ScInGaN3 (scandium indium gallium nitride) [C2/m, No. 12] by PBE => conduction-band effective mass 0.20 m_0
cubic RbPbBr3, 2 GPa by PBE => conduction-band effective mass 0.19 m_0
Cs2CaH2Cl2 [P4/mmm], on the lattice of Rb2CaH2Cl2 by LDA => conduction-band effective mass 1.19 m_0
CdHgZn2S4 (cadmium mercury zinc sulfide) [Cm, No. 8], (010) in-plane biaxial strain of -1.2% by PBE => conduction-band effective mass 0.11 m_0
SnSi4C5 [P3m1], +3.38% shear strain between [1-100] and [11-20] by r2SCAN => conduction-band effective mass 0.34 m_0
Sc2ReO5 (scandium rhenium oxide) [P4/n, No. 85], fixed Y2ReO5 cell by r2SCAN+D3(BJ) (remark: doubtful) => conduction-band effective mass 1.74 m_0
ZnSe (zinc selenide), [110] axis strained uniaxially by -2.4% by GLLB-SC => conduction-band effective mass 0.12 m_0; vs lab value: unstrained ZnSe (cubic, F-43m): electron mass 0.16 m_e
Mg2CdZn3Se6 (magnesium cadmium zinc selenide) [P3m1, No. 156] by PBEsol => conduction-band effective mass 0.12 m_0
Br1 Mn2 P1 [R-3m, No. 166] by PBE => conduction-band effective mass 0.69 m_0
LiMn2N2F2 [Cm], +1% biaxial strain in the (001) plane, other dimensions held by PBE (remark: not the ground state; doubtful: the gap is so narrow that the bands may be inverted) => conduction-band effective mass 3.33 m_0
Li2SrTa2O7 [I4/mmm], -1.5% uniaxial strain along [001] by PBE => conduction-band effective mass 0.43 m_0
Th2N2Te [I4/mmm] by PBEsol => conduction-band effective mass 0.48 m_0
Cd5SeTe4 [R3m], -3.6% biaxial strain in the (0001) plane, other dimensions held by optB88-vdW => conduction-band effective mass 0.06 m_0
WMoS2Se2 [P-6m2] by GFN1-xTB (tight binding) => conduction-band effective mass 0.59 m_0
Al1 B2 Ga3 N6 [Amm2, No. 38], 1 GPa by vdW-DF-cx => conduction-band effective mass 0.32 m_0
TiO2 (titanium oxide) [P3121, No. 152], +1% [11-20] uniaxial strain, lateral dimensions fixed by PBE => conduction-band effective mass 1.19 m_0; vs lab value: unstrained TiO2 (anatase, I41/amd): electron mass 1 m_e (single crystal)
Ge1 O7 Si1 Y2 [Cm, No. 8], (010) in-plane biaxial strain of -0.5% by r2SCAN => conduction-band effective mass 0.49 m_0
IrHf2TaO8 [Cmm2] by LDA (remark: doubtful) => conduction-band effective mass 0.59 m_0
Mg5 S3 Se2 [R3m, No. 160] by PBE => conduction-band effective mass 0.23 m_0
W3MoTe8 (tungsten molybdenum telluride) [Pmm2, No. 25] by rev-vdW-DF2 (remark: doubtful) => conduction-band effective mass 0.45 m_0
Al5 As3 P2 [R3m, No. 160], (0001) in-plane biaxial strain of +1% by LDA => conduction-band effective mass 0.32 m_0
As2 Cl1 I1 Te2 [P3m1, No. 156] by GLLB-SC => conduction-band effective mass 0.24 m_0
Al4SbAs3 [P-43m] by PBEsol => conduction-band effective mass 0.15 m_0
Ge1 N2 Sn1 [Ima2, No. 46], (001) in-plane biaxial strain of -0.75% by vdW-DF-C09 => conduction-band effective mass 0.25 m_0
C2 Si1 Zr1 [P3m1, No. 156] by PBE (remark: doubtful) => conduction-band effective mass 0.53 m_0
Cu3AsSe3 [R3c] by PBEsol (remark: doubtful: the gap is so narrow that the bands may be inverted) => conduction-band effective mass 0.34 m_0
LiBiO2 (lithium bismuth oxide) [P4mm, No. 99] by PBE+D3(BJ) => conduction-band effective mass 0.61 m_0
AgGaSeS [I212121], -1% biaxial strain in the (001) plane by LDA => conduction-band effective mass 0.07 m_0
O4 Si1 Sn1 [P2, No. 3] by PBE => conduction-band effective mass 0.53 m_0
cuprite Cu2O by PBEsol+D3(BJ) => conduction-band effective mass 0.91 m_0; vs lab value: electron mass 0.99 m_e (cuprite)
4H-SiC, (0001) in-plane biaxial strain of +3% by TASK => conduction-band effective mass 0.32 m_0; vs lab value: unstrained SiC (4H, P63mc): electron mass 0.36 m_e (conductivity)
KNbO3 (potassium niobium oxide) [P4mm, No. 99], [110] axis strained uniaxially by -0.75% by r2SCAN+D3(BJ)-ATM (remark: doubtful) => conduction-band effective mass 0.43 m_0